At the DFT-PBEsol level, Rb₂NaAlH₆ (Fm3̄m) shows a Voigt-Reuss-Hill Poisson ratio ν_VRH of 0.183, a longitudinal wave speed cL in a polycrystal of 4.618 km s⁻¹, a transverse elastic wave velocity in the polycrystal of 2.877 km s⁻¹ and a Debye temperature from elastic wave velocities of 393.3 K.
According to DFT-PBEsol, SnGe₇ (P3m1) has a frequency of the lowest Γ-point optical mode (negative values denote imaginary frequencies) of 39.88 cm-1, a mean κ_lat (T = 300 K) of 21.07 W/mK, a κph(300 K) perpendicular to the c axis of 23.51 W/mK, a lattice thermal conductivity κL along c at 300 K of 16.20 W/mK and an isotopically pure lattice thermal conductivity κ_pure at 300 K, averaged over x, y and z of 22.89 W/mK. In the lab, Ge0.875Sn0.125 (alloy, Fd-3m) shows a thermal conductivity of 5.2 W/(m K) (film, 700 nm, 295 K, Raman thermometry).
According to DFT-HSE06, ZrPd5 (Cmmm) has an E_form of -0.8 eV atom⁻¹.
According to DFT-PBEsol, ReAg₈ (I4/mmm) (on the lattice of RePt8) (remark: without LO-TO splitting) has a maximum zone-center phonon frequency (no LO-TO splitting) of 207 cm-1.